Calculated properties

## In5Sc3N8 (P-4)
GGA-PBEsol results
computed minimum direct band gap: 1.458 eV

## GaAl7N8 (P3m1), at 3 GPa
GLLB-SC results
harmonic mean of the directional hole effective masses: 0.908 mₑ

## WMoSSe3 (Cm), +3.6% shear strain between [010] and [100]
HSE06@PBE results
remark: doubtful: the k-points may have missed a band edge, or a crossing of bands
computed minimum direct band gap: 1.784 eV

## PdPt3Te4 (Cm)
r²SCAN results
density of states N(E) averaged over approximately E_F ± 0.2 eV: 0.490 states/eV per atom

## Co2NiSi6 (Cmmm)
r²SCAN results
remark: doubtful: it includes the strain energy of another functional's geometry
E − E(I4/mmm ordering): -3.282 meV atom⁻¹

## Hf3Si3N8 (C2), on the lattice of Si3Ge3N8
GGA-PBEsol results
computed minimum direct band gap: 1.571 eV

## CdBr2, 2D slab, +0.75% biaxial strain in its plane
GGA-PBE results
avg. NN distance r_NN: 2.825 Å
separation of the outermost nuclei along the surface normal: 3.106 Å
shortest Br–neighbor distance in the first coordination shell: 2.825 Å
longest Br bond length in the first coordination shell: 2.825 Å

## LaB6 (Pm-3m), at 2.5 GPa
GGA-PBEsol results
lowest zone-centre optic mode frequency (negative when imaginary): 191.4 cm^-1

## Ba3SeTe2 (P3m1), P3m1 order with 31% unlike pairs
GGA-PBEsol results
computed E_gap: 1.60 eV

## rock-salt ZrN
PBE+SOC results
formation energy from the elements: -1.99 eV per atom
measured: formation enthalpy = -1.928 eV/atom (298 K)

## AuNiPdSb (P3m1)
GGA-PBEsol results
remark: doubtful
cell parameter along the c axis: 5.593 Å

## calcite-type ScBO3
MACE-MPA-0 (machine-learned potential) results
lowest zone-centre optic mode frequency (negative when imaginary): 171.9 cm^-1